Compound & Space group & Case & lab value & Functional & Remark & Result \\
\hline
ZnO & F-43m & - & ZnO (wurtzite, P63mc): bulk modulus = 142.4 GPa & MACE-MPA-0 (machine-learned potential) & - & bulk modulus 129 GPa \\
TiWAl2 & Pmmm & +2.25% shear strain between [001] and [010] & - & DFT (PBE) & - & density of states within about 0.2 eV of the Fermi level 0.518 states/eV per atom; mean Fermi velocity 4.229 10⁵ m/s \\
Rb2WO4 & C2/m & +0.75% biaxial strain in the (001) plane & unstrained Rb2WO4 (C2/m): volume = 20.38 Å³/atom (diffraction) & DFT (PBEsol) & - & volume 20 Å³ per atom \\
In2Ga & Cmcm & - & - & DFT-LDA & - & density of states within about 0.4 eV of the Fermi level 0.414 states/eV per atom; energy relative to the Fmmm order 10.11 meV/atom \\
intermetallic Fe₂Pt₃Ni₃ & P4mm & biaxially strained by -0.75% in the (001) plane & - & DFT (PBEsol) & - & density of states within about 0.2 eV of the Fermi level 0.910 states/eV per atom; spin polarisation near the Fermi level -56.54 %; largest spin moment on one atom 3.014 μB; energy relative to the unstrained cell 1.391 meV/atom; mean in-plane stress, positive in tension -2.331 GPa \\
intermetallic CaLi₅ & P6/mmm & - & - & DFT (PBE) & - & density 0.850 g/cm³; mean distance to the nearest neighbour 3.007 Å; lattice constant a 5.994 Å; lattice constant c 4.695 Å; mean distance from the Li site to its first shell of neighbours 2.943 Å \\
GeC₅Si₂ & Cm & - & - & DFT (r2SCAN) & - & density 4.128 g/cm³; mean distance to the nearest neighbour 1.745 Å; lattice constant a 9.864 Å; lattice constant b 2.990 Å; lattice constant c 5.222 Å; β of the conventional cell 99.39 ° \\
Ga₅InP₂As₄ & Pm & - & - & DFT (PBEsol) & - & volume 23 Å³ per atom \\
In₂PSb & P3m1 & biaxially strained by -3.6% in the (101̄0) plane & - & SevenNet-0 (machine-learned potential) & - & volume 30 Å³ per atom \\
grattarolaite (Fe₃PO₇) & - & - & volume = 11.54 Å³/atom (diffraction) & DFT (PBEsol) & not the ground state & volume 12 Å³ per atom \\
magnesium lead sulfide MgPbS₂ & P4/mmm & - & - & PET-OMat-S (machine-learned potential) & - & energy of formation -0.8 eV per atom \\
AlGa₂B₃N₆ & P3m1 & - & - & DFT (PBE) & - & volume 9 Å³ per atom \\
yttrium aluminum oxide Y₃AlO₆ & R3 & - & - & MACE-MPA-0 (machine-learned potential) & - & shear modulus (Hill average) 68.28 GPa; Young's modulus (Hill average) 177.9 GPa; elastic constant C11 277.1 GPa; elastic constant C12 136.7 GPa; elastic constant C13 92.49 GPa; elastic constant C33 194.4 GPa \\
LaYAl2O6 & I-42m & -2.4% uniaxial strain along [100] & - & HSE06@PBE & - & computed band gap 5.3 eV \\
In5P2As3 & Imm2 & +2% biaxial strain in the (010) plane, other dimensions held & In5P2As3 (alloy, F-43m): band gap = 0.79 eV (film, 77 K, photoluminescence) & DFT (PBE) & - & computed band gap 0.0 eV \\
intermetallic ZrCu & Pm3̄m & - & a = 3.262 Å (CsCl type); ZrCu (amorphous, metallic glass): density = 7.33 g/cm³ & DFT (r2SCAN) & - & density 7.457 g/cm³; mean distance to the nearest neighbour 2.818 Å; lattice constant a 3.254 Å; mean distance from the Zr site to its 8 nearest neighbours 2.818 Å \\
In₂SeS & - & two-dimensional crystal, in-plane εxx = εyy = +1% & - & optB88-vdW & - & mean electron mass 0.21 electron masses \\
tungsten rhenium selenide WReSe₄ & P6̄m2 & P = 1 GPa & - & rVV10 & - & lattice constant a 3.357 Å; lattice constant c 12.83 Å; density 9.098 g/cm³; mean distance to the nearest neighbour 2.562 Å \\
Cd₃Se₂Te & P3m1 & strained +3.6% in shear between [11̄00] and [112̄0] & - & PBE0 & doubtful: the step to a band edge, which was taken from another method's bands, may not hold here & computed band gap 1.2 eV \\
HfSiGeO6 & P2 & - & - & MACE-MPA-0 (machine-learned potential) & - & lowest optical phonon at the zone centre (negative if imaginary) -73.72 cm⁻¹ \\
CaCu5-type Co₅La & - & biaxially strained by -0.8% in the (112̄0) plane & - & DFT (PBEsol) & - & computed band gap 0.0 eV \\
SnSi₂O₆ & C222 & - & - & DFT (PBEsol) & doubtful & hole mass (harmonic mean over directions) 1.936 m_e \\
CuMnSeTe & Fmm2 & - & - & rev-vdW-DF2 & not the ground state; doubtful & density of states within about 0.4 eV of the Fermi level 0.718 states/eV per atom; spin polarisation near the Fermi level -2.18 % \\
Pb5CdSe6 & C2/m & - & - & DFT (PBEsol) & - & volume 27 Å³ per atom \\